formula & symmetry & case & theory & remark & result & observed \\
\hline
Cu2Au & I4/mmm & - & DFT (PBE) & - & electronic density of states near the Fermi level (within about 0.2 eV) 0.299 states/eV per atom; mean carrier speed at the Fermi energy 10.39 10⁵ m/s & - \\
HgPSeS2 & - & sheet & HSE06@PBE & - & VBM depth below vacuum 6.49 eV & - \\
PtHfS4 & P2/m & +3% [100] uniaxial strain, lateral dimensions fixed & HSE06@PBE & - & calculated E_gap 1.36 eV & - \\
MnNi2 & I4/mmm & - & PET-OMat-S (machine-learned potential) & - & lowest optical-branch frequency at the BZ center (negative for an imaginary mode) 181.2 cm^-1 & - \\
antiperovskite GaFe3C & - & ferromagnetic order & rSCAN & - & electronic density of states near the Fermi level (within about 0.4 eV) 0.778 states/eV per atom; spin polarisation in the vicinity of the Fermi level -27.83 %; max. atomic spin moment ms 1.929 μB & - \\
Heusler FeCo2Si & - & - & MACE-MPA-0 (machine-learned potential) & - & cell volume per atom 11.1 Å^3/atom & - \\
Ni2LaGe2 & I4/mmm & at 8 GPa & AM05 & - & electronic density of states near the Fermi level (within about 0.2 eV) 0.750 states/eV per atom & - \\
Mg3SiO5 & R3m & - & HSE06@PBE & - & calculated direct gap Eg,dir 4.131 eV & - \\
Hg4S2SeTe & P3m1 & -3% biaxial (11-20) strain at constant perpendicular cell length & DFT (PBE) & doubtful: the gap is so narrow that the bands may be crossed or inverted & calculated direct gap Eg,dir 0.043 eV & - \\
ordered Ta0.5Nb0.5N & P-6m2 & uniaxial [0001] strain of +1% & DFT (PBE) & - & cell volume per atom 11.0 Å^3/atom & - \\
Al2CuGd & R-3m & - & PBE+U & - & formation energy -0.44 eV per atom & - \\
hafnium tetrachloride & P2/c & - & PBE+D3(BJ) & - & cell volume per atom 27.0 Å^3/atom & volume = 27.35 Å³/atom (diffraction) \\
NiRhCo2P2 & P-62m & uniaxial [0001] strain of +1% & DFT (PBE) & doubtful & electronic density of states near the Fermi level (within about 0.4 eV) 0.795 states/eV per atom; spin polarisation in the vicinity of the Fermi level -48.25 % & - \\
PbCaTi2O6 & P4/mmm & - & MACE-MPA-0 (machine-learned potential) & - & cell volume per atom 12.1 Å^3/atom & - \\
In3B3N4P2 & P3m1 & - & vdW-DF-cx & - & electronic density of states near the Fermi level (within about 0.4 eV) 0.282 states/eV per atom & - \\
RuCo2NiSi8 & Cmmm & at 2.5 GPa & DFT (PBEsol) & - & cell volume per atom 13.0 Å^3/atom & - \\
MgCd2Br6 & P-3m1 & - & WC & - & formation energy -1.08 eV per atom & - \\
CaCdGe & P-62m & - & r2SCAN meta-GGA & doubtful & electronic density of states near the Fermi level (within about 0.2 eV) 0.052 states/eV per atom & - \\
Ni2CuO4 & Fd-3m & - & DFT (PBEsol) & - & net magnetization 0.09 μB/atom & - \\
ordered Sn0.5Ge0.5O2 & Pnc2 & +3% biaxial (001) strain at constant perpendicular cell length & r2SCAN meta-GGA & - & effective mass of electrons 0.17 m_0 & - \\
WInO3 & Pm-3m & initial space group: Pm-3m & DFT (PBEsol) & - & formation energy -1.62 eV per atom & - \\
K3CrF7 & P4/mbm & spins alternating (100) planes & DFT (PBE) & - & cell volume per atom 16.5 Å^3/atom & - \\
TiZrLi4Si2O10 & P4mm & - & DFT (PBEsol) & - & mh* (harmonic average over directions) 1.524 m_0 & - \\
boron nitride & P6_3/mmc & +3.6% biaxial (0001) strain at constant perpendicular cell length & HSE03 & - & calculated E_gap 4.32 eV & unstrained BN (hexagonal, P63/mmc): band gap = 5.97 eV (single crystal) \\
Sn3La2K2O10 & I4/mmm & - & DFT (PBE) & - & calculated direct gap Eg,dir 1.528 eV & - \\
Zn3Te2S & Cmc21 & - & HSE06@PBE & - & calculated E_gap 2.41 eV & - \\
Zn5CuTe6 & P3m1 & - & PET-OMat-S (machine-learned potential) & - & Hill-averaged shear modulus GH 17.66 GPa; E_VRH 46.65 GPa; elastic constant C11 69.12 GPa; elastic constant C12 37.20 GPa; elastic constant C13 22.43 GPa; elastic constant C33 88.64 GPa & - \\
Co6Fe & R-3m & +1.5% (0001) biaxial strain & DFT (PBEsol) & - & lattice parameter a 2.494 Å; c 41.88 Å; density ρ 9.038 g cm⁻³; ⟨dNN⟩ 2.449 Å; shortest Fe–neighbor distance in the first coordination shell 2.488 Å; maximum first-shell Fe–neighbour separation r_max 2.494 Å & - \\
MoTi4N5 & R-3m & uniaxial [0001] strain of -1.5% & DFT (PBE) & - & electronic density of states near the Fermi level (within about 0.2 eV) 0.424 states/eV per atom & - \\
Ga4TeSeS2 & P3m1 & - & HSE06@PBE & - & calculated direct gap Eg,dir 0.855 eV & - \\
Hg & R-3m & - & DFT (PBEsol) & - & electronic density of states near the Fermi level (within about 0.2 eV) 0.274 states/eV per atom; mean carrier speed at the Fermi energy 13.06 10⁵ m/s & - \\
CdAl2SiO6 & P-6m2 & - & SevenNet-l3i5 (machine-learned potential) & doubtful: it relaxed to a cell whose proportions differ from the given one's by over 8% & lowest optical-branch frequency at the BZ center (negative for an imaginary mode) -295.1 cm^-1 & - \\